Simulation summary

Calculations on Bi₂P₂S₃ (space group R3̄m, rhombohedral) with RPBE (remark: without LO-TO splitting) yield a top zone-centre optical mode of 409 cm^-1. With PET-OMAD-S+D3(BJ) (machine-learned potential), we obtain for In₃GaSe₄ (space group P3m1, trigonal) (remark: without LO-TO splitting) a top zone-centre optical mode of 261 cm^-1. With DFT-PBEsol, we obtain for Zr₂CO (space group P4/mmm, tetragonal) (remark: without LO-TO splitting) a top zone-centre optical mode of 532 cm^-1. Calculations on rock-salt lithium bromide with DFT-PBE (remark: without LO-TO splitting) yield a top zone-centre optical mode of 142 cm^-1. In the lab, LiBr (Fm-3m) shows a highest zone-centre phonon of 170 cm⁻¹ (film, far-infrared transmission). Calculations on TaNbCSi (space group R3m, rhombohedral) with PET-OMAD-S (machine-learned potential) (remark: without LO-TO splitting) yield a top zone-centre optical mode of 665 cm^-1. With DFT-PBE, we obtain for ScGaAl2N4 (space group P4mm) (remark: without LO-TO splitting) a top zone-centre optical mode of 731 cm^-1. Calculations on Hg₅Se₄Te (space group I4̄m2, tetragonal) with PET-MAD-S 1.6 (machine-learned potential) (remark: without LO-TO splitting) yield a top zone-centre optical mode of 161 cm^-1. Calculations on Ag₂SbPS₄ (space group C2/m, monoclinic) with PET-OMAD-S (machine-learned potential) (remark: without LO-TO splitting) yield a top zone-centre optical mode of 298 cm^-1.